compound	symmetry	case	theory	remark	result	experiment
NaCuTiF6	P312	-	hybrid DFT (HSE06)	-	median optical excitation energy 10.30 eV	-
GdCu2O4	I41/a	neutral Gd vacancy, 28-atom cell	HISS	-	total spin moment ms of the cell 22 μB; highest spin moment of any atom 6.951 μB	-
Sn3Ge6Si	Cm	Sb substituting for Ge (site 2 of 6), 1 in 18	DFT (r2SCAN)	-	DOS near EF (about ±0.4 eV) 0.171 states/eV per atom	-
SrMg₂Rh₂	P4/mbm, No. 127	neutral Sr on the Mg site (Sr_{Mg}), supercell size: 30 atoms	hybrid DFT (HSE06)	-	DOS near EF (about ±0.4 eV) 0.242 states/eV per atom	-
Ba₇Al₁₃	P-3m1, No. 164	Sr at the Ba position (Sr_{Ba}) (site 2 of 4), sublattice concentration 1/14	N12	doubtful: it includes the strain energy of another functional's geometry	energy of substitution -0.02 eV	-
BaAg₃Sb₂	C2/m, No. 12	(110) facet, thickness t = 13.2 Å	DFT (PBEsol)	-	surface formation energy 0.65 J/m^2	-
Hf₃VS₈	P2/m, No. 10	neutral vacant Hf site (Va_{Hf}) (site 3 of 3), 24-atom cell, chemical potentials of the pure elements	DFT (r2SCAN)	doubtful: it includes the strain energy of another functional's geometry	E_f 8.29 eV	-
MgIrP	P-62m	-	SevenNet-l3i5 (machine-learned potential)	doubtful: it relaxed to a cell whose proportions differ from the given one's by over 8%	E_f -0.66 eV per atom	-
SrS₂	C2/c, No. 15	N at the S position (N_{S}), sublattice concentration 1/16	optPBE-vdW	-	calculated largest gap near EF 0.435 eV; calculated electronic gap between occupied and empty levels 0.435 eV	SrS2 (C2/c): band gap = 2.47 eV (nanostructure, diffuse reflectance)
CrIrCo₂	Cmcm, No. 63	(001) facet, thickness t = 4.0 Å	DFT (r2SCAN)	doubtful	WF 4.95 eV	-
PbCl₂	-	(001) surface slab, about 9 Å thick, with fluorine in place of the outermost chlorine	r2SCAN+rVV10	-	electron affinity χ 2.35 eV	-
La2W3O12	C2/c	-	DFT (LDA)	doubtful: it includes the strain energy of another functional's geometry	E_f -2.97 eV per atom	formation enthalpy = -4540 kJ/mol
MoAs₂	Cmc2₁, No. 36	(010) facet, thickness t = 11.7 Å	DFT (PBEsol)	-	surface formation energy 1.20 J/m^2	-
In3Ga3PSb5	Cm	B substituting for Ga (site 1 of 3), 16.7% B	hybrid DFT (HSE06)	-	calculated largest gap near EF 0.548 eV; calculated electronic gap between occupied and empty levels 0.548 eV	-
Ga₂AlBAs₄	Cm, No. 8	-	DFT (r2SCAN)	-	lattice parameter a 12.76 Å; length of lattice vector b 3.842 Å; lattice parameter c 6.731 Å	-
SrInBF₆	P1, No. 1	nanosheet, N = 2 layers	hybrid DFT (HSE06)	doubtful	electron affinity χ 4.87 eV	-
D03 Fe₃Ga	-	Os at the Fe position (Os_{Fe}) (next to 8 Fe), sublattice concentration 1/24	r2SCAN+rVV10	-	energy of substitution 0.84 eV	-
ordered TaW₀.₅Mo₀.₅Se₄	P-6m2, No. 187	P at the Se position (P_{Se}) (site 2 of 4), sublattice concentration 1/32	HSE06+D3(BJ)	doubtful: the cell isn't fully relaxed	DOS near EF (about ±0.4 eV) 0.314 states/eV per atom	-
Sc₂GeTe	R-3m, No. 166	Sb at the Te position (Sb_{Te}), sublattice concentration 1/7	DFT (r2SCAN)	-	lattice parameter a 4.011 Å; lattice parameter c 20.11 Å; mean distance between the dopant and its 6 nearest neighbours 2.948 Å; change in cell volume per atom -0.197 %	-
LaScZnIn	P4₂/mmc, No. 131	-	DFT (PBEsol)	-	bulk elastic modulus 58 GPa	-
ZnSe	R3m, No. 160	(11-20) facet, thickness t = 4.0 Å	hybrid DFT (HSE06)	-	calculated minimum direct band gap 3.569 eV	bulk ZnSe (F-43m): band gap = 2.58 eV (298 K, direct)
MgI₂	P3m1, No. 156	Te at the I position (Te_{I}) (site 3 of 6), sublattice concentration 1/24	TPSSh	-	calculated largest gap near EF 3.064 eV; calculated electronic gap between occupied and empty levels 0.000 eV; total spin moment ms of the cell 1 μB; highest spin moment of any atom 0.489 μB	-
Ba2GaTe4	P21/m	neutral Te vacancy (site 3 of 3), 28-atom cell, from the pure elements	PET-OMAD-S (machine-learned potential)	-	E_f 0.83 eV	-
YInAl6N8	Pm	neutral N vacancy (site 2 of 8), 32-atom cell	TASK	-	calculated largest gap near EF 2.088 eV; calculated electronic gap between occupied and empty levels 0.360 eV	-